DFT results

InZnAgSe$_3$ (space group Cm) was studied in Boltzmann equation in r2SCAN, where its wave-like tunneling fraction of the lattice thermal conductivity at room temperature from the Boltzmann transport equation with r2SCAN equals 5.00 %, its max/min LTC anisotropy at room temperature (DFT-r2SCAN + BTE) equals 1.30, its lattice thermal conductivity along the least conductive direction at room temperature (BTE, r2SCAN) equals 1.59 W/(m K), its mean ratio of phonon line width to phonon frequency at room temperature (DFT-BTE, r2SCAN) equals 4.20 % and its average lattice thermal conductivity at room temperature (r2SCAN) equals 1.79 W/(m K). When CdSe (P63mc) is measured, the thermal conductivity is 7.2 W/(m K) (polycrystal, 295 K, less the electrons' part, laser flash). Within Boltzmann equation in r2SCAN, zinc-blende CdSe is found to have a wave-like tunneling fraction of the lattice thermal conductivity at room temperature from the Boltzmann transport equation with r2SCAN of 2.00 %, a max/min LTC anisotropy at room temperature (DFT-r2SCAN + BTE) of 1.00, a lattice thermal conductivity along the least conductive direction at room temperature (BTE, r2SCAN) of 8.27 W/(m K), a mean ratio of phonon line width to phonon frequency at room temperature (DFT-BTE, r2SCAN) of 2.80 % and an average lattice thermal conductivity at room temperature (r2SCAN) of 8.3 W/(m K). orthorhombic Sr$_2$Si (space group Pnma) was studied in Boltzmann equation in r2SCAN, where its wave-like tunneling fraction of the lattice thermal conductivity at room temperature from the Boltzmann transport equation with r2SCAN equals 9.00 %, its maximum-to-minimum directional phonon thermal conductivity ratio at room temperature from the r²SCAN functional equals 1.19, its r2SCAN phonon thermal conductivity κ$_{ph}$ in the direction of poorest heat conduction at room temperature equals 1.39 W/(m K), its mean relative phonon linewidth at room temperature (r2SCAN) equals 2.2 % and its average κ$_L$ at room temperature (BTE, r2SCAN) equals 1.52 W/(m K). SnS$_2$O$_8$ (space group C2/c) was studied in Boltzmann equation in r2SCAN+rVV10, where its wave-like tunneling fraction of the lattice thermal conductivity at room temperature from the Boltzmann transport equation with r2SCAN equals 14.65 %, its max/min LTC anisotropy at room temperature (DFT-r2SCAN + BTE) equals 3.46, its lattice thermal conductivity along the least conductive direction at room temperature (BTE, r2SCAN) equals 0.78 W/(m K), its mean ratio of phonon line width to phonon frequency at room temperature (DFT-BTE, r2SCAN) equals 3.56 % and its isotropically averaged lattice contribution to the thermal conductivity at room temperature (vdW-corrected r2SCAN) equals 1.47 W/(m K). Within Boltzmann equation in r2SCAN, CuCdAlTe3 (space group Cm) is found to have a wave-like tunneling fraction of the lattice thermal conductivity at room temperature from the Boltzmann transport equation with r2SCAN of 0.99 %, a max/min LTC anisotropy at room temperature (DFT-r2SCAN + BTE) of 1.27, a lattice thermal conductivity along the least conductive direction at room temperature (BTE, r2SCAN) of 4.86 W/(m K), a mean ratio of phonon line width to phonon frequency at room temperature (DFT-BTE, r2SCAN) of 1.46 % and an average lattice thermal conductivity at room temperature (r2SCAN) of 5.36 W/(m K). Within Boltzmann equation in r2SCAN+rVV10, AgAlSeS (space group Cc) is found to have a wave-like tunneling fraction of the lattice thermal conductivity at room temperature from the Boltzmann transport equation with r2SCAN of 17.33 %, a max/min LTC anisotropy at room temperature (DFT-r2SCAN + BTE) of 1.27, a lattice thermal conductivity along the least conductive direction at room temperature (BTE, r2SCAN) of 0.67 W/(m K), a mean ratio of phonon line width to phonon frequency at room temperature (DFT-BTE, r2SCAN) of 4.41 % and an average κ$_L$ at room temperature (BTE, r2SCAN) of 0.73 W/(m K). VCe$_3$O$_6$ (space group R$\bar{3}$) was studied in Boltzmann equation in r2SCAN, where its wave-like tunneling fraction of the lattice thermal conductivity at room temperature from the Boltzmann transport equation with r2SCAN equals 5.68 % and its mean ratio of phonon line width to phonon frequency at room temperature (DFT-BTE, r2SCAN) equals 1.69 %. Y$_4$BaSi$_5$O$_{17}$ (space group P2$_1$/m) was studied in Boltzmann equation in r2SCAN, where its wave-like tunneling fraction of the lattice thermal conductivity at room temperature from the Boltzmann transport equation with r2SCAN equals 30.67 % and its mean ratio of phonon line width to phonon frequency at room temperature (DFT-BTE, r2SCAN) equals 2.98 %. Within Boltzmann equation in r2SCAN, Ga$_2$ZnGeN$_4$ (space group I$\bar{4}$2m) is found to have a wave-like tunneling fraction of the lattice thermal conductivity at room temperature from the Boltzmann transport equation with r2SCAN of 0.22 %, a max/min LTC anisotropy at room temperature (DFT-r2SCAN + BTE) of 1.05, a lattice thermal conductivity along the least conductive direction at room temperature (BTE, r2SCAN) of 84.69 W/(m K), a mean ratio of phonon line width to phonon frequency at room temperature (DFT-BTE, r2SCAN) of 0.39 %, an average κ$_L$ at room temperature (BTE, r2SCAN) of 85.99 W/(m K) and an isotropically averaged lattice contribution to the thermal conductivity for a crystallite size of 20 nm at room temperature (DFT, r2SCAN) of 11.12 W/(m K). Within Boltzmann equation in r2SCAN, orthorhombic ZnSiN2 (space group Pna21) is found to have a wave-like tunneling fraction of the lattice thermal conductivity at room temperature from the Boltzmann transport equation with r2SCAN of 0.41 %, a max/min LTC anisotropy at room temperature (DFT-r2SCAN + BTE) of 1.19, a r2SCAN phonon thermal conductivity κ$_{ph}$ in the direction of poorest heat conduction at room temperature of 50.73 W/(m K), a mean ratio of phonon line width to phonon frequency at room temperature (DFT-BTE, r2SCAN) of 0.75 % and an average κ$_L$ at room temperature (BTE, r2SCAN) of 54.38 W/(m K). chalcopyrite CuAlS2 (space group I-42d) was studied in Boltzmann equation in r2SCAN+rVV10, where its wave-like tunneling fraction of the lattice thermal conductivity at room temperature from the Boltzmann transport equation with r2SCAN equals 1.64 %, its max/min LTC anisotropy at room temperature (DFT-r2SCAN + BTE) equals 1.08, its lattice thermal conductivity along the least conductive direction at room temperature (BTE, r2SCAN) equals 7.16 W/(m K), its mean ratio of phonon line width to phonon frequency at room temperature (DFT-BTE, r2SCAN) equals 2.21 % and its average κ$_L$ at room temperature (BTE, r2SCAN) equals 7.53 W/(m K). Mg3ZnS4 (space group P-43m) was studied in Boltzmann equation in r2SCAN, where its wave-like tunneling fraction of the lattice thermal conductivity at room temperature from the Boltzmann transport equation with r2SCAN equals 1.53 %, its max/min LTC anisotropy at room temperature (DFT-r2SCAN + BTE) equals 1.00, its lattice thermal conductivity along the least conductive direction at room temperature (BTE, r2SCAN) equals 17.72 W/(m K), its mean ratio of phonon line width to phonon frequency at room temperature (DFT-BTE, r2SCAN) equals 0.78 % and its average lattice thermal conductivity at room temperature (r2SCAN) equals 17.7 W/(m K).